First-principles data

compound & space group & system & method & remark & result & experiment \\
\hline
CoMgO2 & P3m1 & - & CHGNet 0.3.0 (machine-learned potential) & not the ground state & elastic constant C44 30.56 GPa; Poisson's ratio (Hill average) 0.358; longitudinal speed of sound in a polycrystal 5.772 km/s; transverse speed of sound in a polycrystal 2.713 km/s; elastic Debye temperature 394.2 K & - \\
MoO6Re & P4mm & - & PBEsol & - & computed band gap 0.00 eV & - \\
FeNiB2 & Amm2 & -2% uniaxial strain along [010] & vdW-DF-C09 & - & computed band gap 0.00 eV & - \\
HfN3TiZr & P3m1 & (0001) in-plane biaxial strain of +3%, no out-of-plane cell relaxation & PBEsol & - & computed band gap 0.00 eV & - \\
monoclinic barium bismuth oxide & C2/m & biaxially strained by +1% in the (100) plane & PBE+D3(BJ) & - & volume 17.4 Å³ per atom & unstrained BaBiO3 (C2/m): volume 16.51 Å³/atom (diffraction) \\
HgGeSe2 & Pmn21 & - & PET-MAD-S 1.6+D3(BJ) (machine-learned potential) & doubtful: it relaxed to a cell whose proportions differ from the given one's by over 8% & volume 24.7 Å³ per atom & - \\
zirconium disulphide (ZrS2) & - & atomically thin sheet, uniaxial strain of -0.75% parallel to the shortest primitive vector & LDA & - & electron affinity 5.56 eV & - \\
L21 Co2CrSi & - & - & LDA & doubtful & density of states within about 0.2 eV of the Fermi level 0.747 states/eV per atom; mean Fermi velocity 1.652 10⁵ m/s; spin polarisation near the Fermi level 55.37 % & - \\
zinc-blende FeN & F-43m & at 3 GPa & PBE & doubtful & computed band gap 0.00 eV & - \\
GeS2Sb2Te2 & I-4m2 & - & PET-OMat-S (machine-learned potential) & - & volume 27.1 Å³ per atom & - \\
ε-elemental iron & - & - & PBEsol & - & volume 9.8 Å³ per atom & Fe (Im-3m): volume 11.77 Å³/atom (300 K, diffraction) \\
W5Ta & Cmmm & - & PET-OMat-S (machine-learned potential) & without LO-TO splitting & top optical phonon 209 cm⁻¹ & - \\
BaO6SrTiZr & F-43m & biaxially strained by -1% in the (001) plane & PBE & - & energy relative to the unstrained cell 2.940 meV/atom; mean in-plane stress, positive in tension -3.524 GPa & - \\
CoPd & P-6m2 & +1.5% uniaxial strain along [0001] & PBEsol & - & mean transverse strain -0.380 % & - \\
Li2NbOsS6 & R-3 & at 8 GPa & LDA & - & density of states within about 0.2 eV of the Fermi level 0.652 states/eV per atom & - \\
niccolite (nickel monoarsenide) & - & (0001) in-plane biaxial strain of -2.4%, no out-of-plane cell relaxation & RPBE+SOC & - & computed band gap 0.00 eV & unstrained NiAs (niccolite, P63/mmc): band gap 0 eV (metallic, no gap) \\
manganese monoselenide (MnSe) & F-43m & ferromagnetic (001) planes stacked antiferromagnetically & r2SCAN & - & largest spin moment on one atom 4.334 μB; energy relative to the ferromagnetic start -134.2 meV per Mn atom & - \\
dilithium manganese silicate (Li2MnSiO4) & Fmm2 & (100) in-plane biaxial strain of +1%, no out-of-plane cell relaxation & PBE & - & largest spin moment on one atom 4.755 μB & - \\
MoSe6W & P4mm & - & LDA & doubtful & density of states within about 0.2 eV of the Fermi level 0.349 states/eV per atom & - \\
As2In3Sb & P3m1 & -1.5% [11-20] uniaxial strain & PET-OMat-S (machine-learned potential) & - & volume 31.7 Å³ per atom & - \\
In4S2SeTe & - & atomically thin sheet & LDA & - & computed smallest direct gap 1.331 eV & - \\
Li7O6Ta & R3 & biaxially strained by +1.5% in the (0001) plane & r2SCAN & - & computed smallest direct gap 5.067 eV & - \\
Al5As2PSb2 & R3m & - & LDA & - & hole mass (harmonic mean over directions) 0.262 m_e & - \\
half-Heusler BiDyPt & - & biaxially strained by +3.6% in the (001) plane & MACE-MPA-0 (machine-learned potential) & - & energy relative to the unstrained cell 29.97 meV/atom; mean in-plane stress, positive in tension 4.875 GPa & - \\
spinel CrCuS4Ti & Imma & - & LDA & - & density of states within about 0.4 eV of the Fermi level 0.328 states/eV per atom; spin polarisation near the Fermi level 36.90 %; largest spin moment on one atom 3.056 μB & - \\
Br2InK & P-3m1 & - & PBE & - & shear modulus (Hill average) 6.06 GPa; Young's modulus (Hill average) 16.04 GPa; elastic constant C11 20.21 GPa; elastic constant C12 11.76 GPa; elastic constant C13 11.40 GPa & - \\
HfMoTiO6 & P3m1 & - & mBJ & - & net moment 0.22 μB per atom & - \\
L10 iron platinum & - & biaxially strained by -0.5% in the (001) plane & SevenNet-0 (machine-learned potential) & - & volume 14.0 Å³ per atom & unstrained FePt (P4/mmm): volume 13.70 Å³/atom (diffraction) \\
Al4Cu2Ni3Pt & P3m1 & biaxially strained by +1% in the (10-10) plane & PBEsol & - & lattice constant c 9.908 Å; density 7.313 g/cm³; mean distance to the nearest neighbour 2.397 Å; shortest distance from Pt to its first shell of neighbours 2.530 Å; longest distance from Pt to its first shell of neighbours 2.790 Å; strain normal to the (10-10) plane -0.957 % & - \\
N2TaV & P3m1 & - & optB88-vdW & - & energy of formation -1.22 eV per atom & - \\
CoAgP4 & P21/c & - & PBE & - & energy of formation -0.11 eV per atom & - \\
Lu3NiO6 & Cmc2_1 & - & PBE+U & - & lattice constant a 8.659 Å; lattice constant b 10.85 Å; lattice constant c 5.314 Å & - \\